We ran LDA on the (11-20) rhombohedral YTaC2 surface (R-3m) (4.9 Å film) and found that its density of states N(E) averaged over approximately EF ± 0.2 eV is 0.502 states/eV per atom. When the (001) surface of Ta2NbSi6 (C222) (19.7 Å film) is calculated with WC, the work function Φ is 4.25 eV. When the (001) surface of Co2Cu (P2/m) (18.5 Å film) is calculated with EAM (force field), the surface energy σ is 1.69 J m⁻². When the (11-20) hexagonal ZrTiInN surface (P-6m2) (6.4 Å film) is calculated with PBE, the surface energy σ is 1.58 J m⁻². We ran HSEsol on a sheet of ScSbSeTe2 and found that its computed band gap is 1.14 eV. We ran LDA on KNaTe (F-43m) and found that its volume is 36.0 Å³/atom. Measurements on KNaTe (Pnma) find a volume of 33.78 Å³/atom (diffraction). When the neutral tin vacancy (V(Sn)) in rhombohedral Zn2SnGeO6 (R3) (40-atom cell) is calculated with PBE, the total magnetization of the cell is 4 Bohr magnetons and the maximum local spin moment is 0.339 Bohr magnetons. We ran PBEsol on theta-TaN and found that its density of states N(E) averaged over approximately EF ± 0.4 eV is 0.057 states/eV per atom. When the (11-20) L11 CuNi surface (8.7 Å film) is calculated with PBE, the density of states N(E) averaged over approximately EF ± 0.2 eV is 1.157 states/eV per atom. When MgCdZr2Ni4In2 (Amm2) is calculated with PET-OMat-S (machine-learned potential), the volume is 17.2 Å³/atom. When the (11-20) trigonal Ga2AlAs3 surface (P3m1) (8.0 Å film) is calculated with PET-OMat-S (machine-learned potential), the surface energy σ is 0.60 J m⁻². We ran LDA on a sheet of monoclinic WSeS (C2/m) (2 layers) and found that its E_vac − E_VBM is 5.34 eV.